According to DFT (r2SCAN), Sr2Ag2ZrS5 (C2/m) has an a of 13.02 Å, a unit-cell parameter b of 3.895 Å and a unit cell dimension c of 10.29 Å.

According to DFT (r2SCAN), TiNb2Ru3 (P-3m1) has an a of 4.426 Å, a unit cell dimension c of 5.425 Å, a volumetric mass density of 9.689 g/cm3, a nearest-neighbor distance averaged over all atoms of 2.681 Å and a smallest interatomic separation of 2.668 Å.

At the DFT (r2SCAN) level, Zr3ZnO (Cmcm) shows an a of 3.405 Å, a unit-cell parameter b of 11.23 Å, a unit cell dimension c of 8.856 Å, a volumetric mass density of 6.963 g/cm3, a nearest-neighbor distance averaged over all atoms of 2.385 Å and a smallest interatomic separation of 2.282 Å.

Measurements on Fe3Ge (Pm-3m) find a = 3.66 Å (cubic L1_2 (ε1)). According to DFT (r2SCAN), Fe3Ge (Pm-3m) has an a of 3.664 Å, a volumetric mass density of 8.109 g/cm3, a nearest-neighbor distance averaged over all atoms of 2.591 Å and an avg. distance from Ge to its 12 NNs of 2.591 Å.

At the DFT (r2SCAN) level, Ga substituting for Al in NbRu2Al (Fm-3m) (1 in 8) shows an a of 6.154 Å, an average bond length at the dopant site (8 nearest neighbors) of 2.676 Å and a relative change in mean atomic volume of 0.014 %.

At the DFT (r2SCAN) level, an Au atom occupying a Pt lattice site (next to 5 Al and 7 Pt) in Pt5Al3 (Pbam) (1 in 20) shows an a of 5.433 Å, a unit-cell parameter b of 10.81 Å, a unit cell dimension c of 3.980 Å, an average bond length at the dopant site (12 nearest neighbors) of 2.794 Å and a relative change in mean atomic volume of 0.602 %.

At the DFT (r2SCAN) level, Ga3AlSiO8 (Cm) shows an a of 12.13 Å, a unit-cell parameter b of 2.913 Å and a unit cell dimension c of 9.247 Å.

According to DFT (r2SCAN), ScNiF5 (C2/c) (remark: not the ground state) has an a of 8.566 Å, a unit-cell parameter b of 6.356 Å and a unit cell dimension c of 7.164 Å.

At the DFT (r2SCAN) level, YSn (P21/m) shows an a of 4.490 Å, a unit-cell parameter b of 4.298 Å, a unit cell dimension c of 6.136 Å, a volumetric mass density of 6.257 g/cm3, a nearest-neighbor distance averaged over all atoms of 3.065 Å and an avg. distance from Y to its 7 NNs of 3.223 Å.

According to DFT (r2SCAN), a H atom occupying a N lattice site in θ-TaN (P-6m2) (1 in 18) has an a of 2.939 Å, a unit cell dimension c of 2.884 Å, an average bond length at the dopant site (6 nearest neighbors) of 2.238 Å and a relative change in mean atomic volume of 0.179 %.

At the DFT (r2SCAN) level, a Cd atom occupying a Zn lattice site in ilmenite-type ZnGeO3 (R-3) (1 in 8) shows an a of 5.000 Å, a unit cell dimension c of 14.01 Å, an average bond length at the dopant site (3 nearest neighbors) of 2.145 Å and a relative change in mean atomic volume of 2.060 %.

At the DFT (r2SCAN) level, Sn substituting for Sb in Ba3MnSb2O9 (P-3m1) (1 in 4) shows an a of 5.789 Å, a unit cell dimension c of 7.112 Å, an average bond length at the dopant site (6 nearest neighbors) of 2.080 Å and a relative change in mean atomic volume of -1.220 %.

At the DFT (r2SCAN) level, Ti6MnP2 (P-62m) shows an a of 6.822 Å, a unit cell dimension c of 3.290 Å, a volumetric mass density of 5.060 g/cm3, a nearest-neighbor distance averaged over all atoms of 2.513 Å and a smallest interatomic separation of 2.387 Å.

At the DFT (r2SCAN) level, a Si atom occupying an As lattice site in Zr6FeAs2 (P31m) (1 in 6) shows an a of 7.511 Å, a unit cell dimension c of 3.561 Å, an average bond length at the dopant site (9 nearest neighbors) of 2.867 Å and a relative change in mean atomic volume of -0.112 %.

At the DFT (r2SCAN) level, MgHfCu4 (F-43m) shows an a of 6.973 Å.

At the DFT (r2SCAN) level, a Se atom occupying a Te lattice site (site 3 of 3) in La6GeTe5 (C2/m) (1 in 15) shows an a of 7.912 Å, a unit-cell parameter b of 13.68 Å, a unit cell dimension c of 7.889 Å, an average bond length at the dopant site (6 nearest neighbors) of 3.182 Å and a relative change in mean atomic volume of -0.938 %.

According to DFT (r2SCAN), TiAu5Zn4 (P4/mmm) (remark: doubtful: the k-mesh, or the interpolation on it, may be too coarse) has an a of 3.084 Å and a unit cell dimension c of 16.75 Å.

At the DFT (r2SCAN) level, a Ti atom occupying a vanadium lattice site (4-fold site) in K3V5O14 (P31m) (1 in 10) shows an a of 8.682 Å, a unit cell dimension c of 5.097 Å, an average bond length at the dopant site (4 nearest neighbors) of 1.816 Å and a relative change in mean atomic volume of 1.524 %.

According to r2SCAN+D3(BJ), InGa7Te4S4 (P3m1) has an a of 3.864 Å and a unit cell dimension c of 32.76 Å.

According to DFT (r2SCAN), Ba2Ta2O7 (Cmcm) has an a of 4.042 Å, a unit-cell parameter b of 27.37 Å and a unit cell dimension c of 5.882 Å.

When Na (Im-3m) is measured, a = 4.24 Å (90 K). According to DFT (r2SCAN), bcc Na has an a of 4.226 Å.

According to DFT (r2SCAN), a Sn atom occupying an In lattice site (next to 4 As) in ordered InAs0.75Sb0.25 (Pmm2) (1 in 16) (remark: doubtful: the k-mesh, or the interpolation on it, may be too coarse) has an a of 4.427 Å, a unit-cell parameter b of 8.818 Å, a unit cell dimension c of 6.225 Å and an average bond length at the dopant site (4 nearest neighbors) of 2.677 Å.

At the DFT (r2SCAN) level, a N atom occupying an O lattice site (site 4 of 4) in RbSO4F (P-1) (1 in 16) shows an a of 5.507 Å, a unit-cell parameter b of 5.599 Å, a unit cell dimension c of 7.544 Å, an average nearest-neighbor distance at the doped site of 1.381 Å and a relative change in mean atomic volume of 0.855 %.

At the DFT (r2SCAN) level, V7Al (Cmmm) shows an a of 6.040 Å, a unit-cell parameter b of 8.589 Å and a unit cell dimension c of 4.150 Å.